DFT results

MnB2VO6 (R-3), +1.12% shear strain between [11-20] and [1-100]
functional: vdW-DF-C09
density of states N(E) averaged over approximately EF ± 0.2 eV: 0.433 states/eV per atom
electron spin polarization in an energy window around EF: 100 %
highest spin magnetic moment among all atomic sites: 4.063 Bohr magnetons
energy difference ΔE with respect to the unstrained lattice: 0.346 meV/atom
σ_shear: 1.132 GPa

Li2MnCoP2 (P-4m2, no. 115), ε_biax = -1% in the (001) plane
functional: GGA-PBE
unit-cell parameter a: 3.668 Å
unit-cell parameter c: 5.928 Å
density ρ: 3.950 g cm⁻³
average distance from each atom to its closest neighbor: 2.352 Å
d_min(Li–first shell): 2.615 Å
first-shell Li bond distance (max.): 2.758 Å

Li2CoMn3O8 (R3m)
functional: GGA-PBEsol
unit-cell parameter a: 5.687 Å
unit-cell parameter c: 14.09 Å
density ρ: 4.615 g cm⁻³
average distance from each atom to its closest neighbor: 1.884 Å

SnPbSi2O8 (Pmmm, no. 47)
functional: MACE-MPA-0 (machine-learned potential)
B0: 211 GPa

GaAlNAs (P3m1, no. 156), uniaxial strain ∥ [1-100]: +4.5%
functional: GGA-PBEsol
mean ε_trans: -1.417 %

Ta2Nb2Si3Ge (Pm), +1.5% biaxial strain in the (001) plane, other dimensions held
functional: PET-OMat-S (machine-learned potential)
energy difference ΔE with respect to the unstrained lattice: 7.104 meV/atom
mean in-plane stress σ∥ (positive = tensile): 4.483 GPa

MgCdSn2O6 (R3)
functional: GGA-PBEsol
CBM effective mass: 0.22 m₀

GeSb2S4, nanosheet, uniaxial ΔL/L0 = +2.4% along the in-plane direction orthogonal to a shortest lattice vector
functional: r²SCAN+rVV10
remark: doubtful
ionization potential: 5.2 eV

quartz-type AlAsO4, lattice fixed to that of AlPO4
functional: GGA-PBEsol
remark: doubtful
mh* (harmonic average over directions): 4.042 m₀

SnSiGe2 (P3m1), -0.8% biaxial strain in the (0001) plane
functional: GGA-PBE
energy difference ΔE with respect to the unstrained lattice: 1.460 meV/atom
mean in-plane stress σ∥ (positive = tensile): -1.087 GPa

CdSiN2 (P3m1)
functional: PET-OMAD-S (machine-learned potential)
V/N: 12 A^3/atom

Re2Se3S, sheet
functional: GGA-PBEsol
remark: doubtful
ionization potential: 5.3 eV

Rb4STe (R-3m, no. 166)
functional: r²SCAN
calculated minimum direct band gap: 2.251 eV

SrPbSn (P63/mmc)
functional: GGA-PBEsol
V/N: 33 A^3/atom

beta-Ti
functional: DFT-LDA
density of states N(E) averaged over approximately EF ± 0.2 eV: 2.012 states/eV per atom
mean carrier speed at the Fermi energy: 3.234 10⁵ m/s

AgHF2 (R-3m), at 12 GPa
functional: GGA-PBEsol
εs: 9

TaHf2NbC4 (Pmmm, no. 47)
functional: PBE+rVV10L
calculated band-gap energy: 0.0 eV

Bi3SbS3Te3 (R3m, no. 160), uniaxial strain ∥ [1-100]: +1%
functional: PBE+D3(BJ)
unit-cell parameter a: 4.189 Å
unit-cell parameter c: 57.20 Å
density ρ: 7.081 g cm⁻³
average distance from each atom to its closest neighbor: 2.911 Å
d_min(Bi–first shell): 2.751 Å
first-shell Bi bond distance (max.): 3.218 Å

Nb4AlC3 (P6_3/mmc, no. 194)
functional: DFT-LDA
density of states N(E) averaged over approximately EF ± 0.4 eV: 0.296 states/eV per atom

Heusler LiAg2In (Fm-3m, no. 225)
functional: GGA-PBE
V/N: 18 A^3/atom
observed: volume = 17.72 Å³/atom (diffraction)

Zn2Ge2C3 (R3m)
functional: GGA-PBEsol
density of states N(E) averaged over approximately EF ± 0.2 eV: 0.162 states/eV per atom

GeS, nanosheet, uniaxial strain εxx = +0.75%, x ∥ shortest lattice vector
functional: revPBE+SOC
ionization potential: 5.0 eV

HfS2 (P-3m1, no. 164), lattice fixed to that of HfSe2
functional: r²SCAN+rVV10
lowest ω_opt(Γ) (< 0 if imaginary): 142.2 cm⁻¹

W4S7Te (P3m1, no. 156), uniaxial strain ∥ [11-20]: +1.5%
functional: GFN1-xTB (tight binding)
energy difference ΔE with respect to the unstrained lattice: 2.401 meV/atom
uniaxial normal stress (compression negative): 2.919 GPa

wurtzite SiGe (P63mc), -1.2% uniaxial strain along [0001]
functional: GGA-PBEsol
calculated band-gap energy: 0.2 eV
observed: Si0.5Ge0.5 (alloy, amorphous): optical gap = 1.43 eV (film, hydrogenated a-Si,Ge:H, about 50 at.% Ge, magnetron sputtered, Tauc plot)

Hf3N4 (I-43d, no. 220), ε_biax = +0.8% in the (001) plane
functional: GGA-PBEsol
density ρ: 9.275 g cm⁻³
average distance from each atom to its closest neighbor: 2.039 Å
d_min(N–first shell): 2.039 Å
first-shell N bond distance (max.): 2.048 Å
strain component in the direction normal to (001): -1.444 %
observed: unstrained Hf3N4 (cubic (c-Hf3N4), I-43d): density = 13.06 g/cm³

MgHgSe2 (R3m, no. 160), ε_biax = -1% in the (10-10) plane
functional: HSE06@PBE
calculated band-gap energy: 1.1 eV

Ga2BP3 (Imm2, no. 44), at 10 GPa
functional: r²SCAN
CBM effective mass: 0.32 m₀

Hg2SeTe (P-4m2, no. 115), +3.6% [110]/[001] shear strain
functional: GGA-PBE
energy difference ΔE with respect to the unstrained lattice: 2.375 meV/atom
σ_shear: 0.636 GPa

r-BN
functional: HSE06@PBE
calculated band-gap energy: 5.4 eV
observed: optical gap = 5.95 eV (3-layer polytype, 8 K, micro-photoluminescence)

HfZrSeS3O2, sheet
functional: GGA-PBEsol
remark: doubtful
electron affinity χ: 4.3 eV

rock-salt InTe, at 0.5 GPa
functional: r²SCAN
V/N: 30 A^3/atom
observed: InTe (Fm-3m) at ambient pressure: volume = 29.22 Å³/atom (diffraction)